Calculated properties

Calculations on Y2PTe2O in P-3m1, no. 164 with DFT (PBE) yield a volume per atom of 21.6 Å3/atom. Calculations on Hf3TiAlSi3 in Pm, no. 6 with PET-OMAD-S (machine-learned potential) yield a volume per atom of 16.7 Å3/atom. With PET-MAD-S 1.6 (machine-learned potential), we obtain for ScNbSi2 in Pmn21, no. 31 a volume per atom of 16.4 Å3/atom. Calculations on AlB5N6 in Amm2, no. 38 with GFN1-xTB (tight binding) (remark: doubtful: it relaxed to a cell whose proportions differ from the given one's by over 8%) yield a volume per atom of 10.9 Å3/atom. Calculations on CaFeO2 in P4/mmm with DFT (PBEsol) yield a volume per atom of 11.3 Å3/atom. When it is measured, the volume is 12.69 Å³/atom (diffraction). Calculations on Y2Al3N5 in R-3m, no. 166 with MACE-MPA-0 (machine-learned potential) yield a volume per atom of 10.9 Å3/atom. With DFT (PBE), we obtain for β-tin(IV) nitride ((0001)-plane biaxial strain: -1%) a volume per atom of 16.9 Å3/atom. Calculations on HfTi7Si8 in Cm, no. 8 (uniaxial strain ∥ [010]: -2.4%) with r2SCAN meta-GGA yield a volume per atom of 14.9 Å3/atom. With rigid-ion Morse (force field), we obtain for Mg6ZnO7 in R-3m, no. 166 ((0001)-plane biaxial strain: +2.4%) a volume per atom of 9.8 Å3/atom. Calculations on elemental gallium-I (uniaxial strain ∥ [010]: -1.6%) with DFT (PBEsol) yield a volume per atom of 19.3 Å3/atom. Experimentally, unstrained Ga (Cmce) has a volume of 19.59 Å³/atom (diffraction). With PET-OMat-S+D3(BJ) (machine-learned potential), we obtain for WMoS2Se2 in Pm, no. 6 a volume per atom of 18.7 Å3/atom. With DFT (PBE), we obtain for monoclinic hafnium dioxide ((100)-plane biaxial strain: +1.5%) a volume per atom of 12.1 Å3/atom. Experiment gives unstrained HfO2 (P21/c) a volume of 11.53 Å³/atom (diffraction). Calculations on MoNi in P4/mmm, no. 123 with MACE-MPA-0 (machine-learned potential) yield a volume per atom of 13.4 Å3/atom. Calculations on Zn2AlTaO6 in Fm-3m, no. 225 with MACE-MPA-0 (machine-learned potential) yield a volume per atom of 11.2 Å3/atom. Calculations on CuZr in Pm-3m, no. 221 (uniaxial strain ∥ [110]: +1.6%) with DFT (PBE) yield a volume per atom of 17.6 Å3/atom. With MACE-MPA-0 (machine-learned potential), we obtain for AlIn2GaN2As2 in P2, no. 3 (uniaxial strain ∥ [010]: +1.6%) a volume per atom of 18.9 Å3/atom. With PET-OMAD-S (machine-learned potential), we obtain for Cd3HgTe4 in P-43m, no. 215 (2 GPa) a volume per atom of 32.9 Å3/atom. Calculations on Hg2ZnS3 in C2 with PET-OMat-S (machine-learned potential) yield a volume per atom of 25.5 Å3/atom. With r2SCAN meta-GGA, we obtain for Ta2VC3 in Immm a volume per atom of 10.5 Å3/atom. Calculations on Si4GeC2Sn in Pm, no. 6 ((100)-plane biaxial strain: +1.5%) with optB88-vdW yield a volume per atom of 17.5 Å3/atom. With DFT (PBE), we obtain for BaCa3 in Fm-3m, no. 225 a volume per atom of 44.6 Å3/atom. With PET-OMat-S (machine-learned potential), we obtain for Rb2VPAs in Immm, no. 71 (3 GPa) a volume per atom of 26.3 Å3/atom. Calculations on TaNbO5 in Cm, no. 8 with DFT (PBEsol) yield a volume per atom of 13.8 Å3/atom. Calculations on TiV2NbO8 in Pmmm, no. 47 with DFT (PBE) yield a volume per atom of 10.7 Å3/atom. With vdW-DF2, we obtain for Rh2CdSn in Fm-3m, no. 225 (7.5 GPa) a volume per atom of 17.6 Å3/atom. With r2SCAN meta-GGA, we obtain for PbZn4SeTe4 in R3m, no. 160 a volume per atom of 30.2 Å3/atom. Calculations on W2S3Se in Cm, no. 8 with PET-OMAD-S+D3(BJ) (machine-learned potential) yield a volume per atom of 17.1 Å3/atom. Calculations on A15 Nb3Pt in Pm-3n with PET-OMAD-S (machine-learned potential) yield a volume per atom of 16.9 Å3/atom. Experimentally, it has a volume of 17.13 Å³/atom (diffraction). With SevenNet-l3i5 (machine-learned potential), we obtain for ZrTaCN in P4/mmm (+1.6% uniaxial strain along [001]) a volume per atom of 11.9 Å3/atom. With DFT (PBEsol), we obtain for MgLu2Al in Fm-3m, no. 225 a volume per atom of 22.4 Å3/atom. With DFT (PBEsol), we obtain for KAg2PS4 in I-42m, no. 121 a volume per atom of 21.9 Å3/atom. In the lab, it shows a volume of 22.56 Å³/atom (diffraction). Calculations on Mg2AsBr in R3m, no. 160 with DFT (PBE) yield a volume per atom of 29.9 Å3/atom.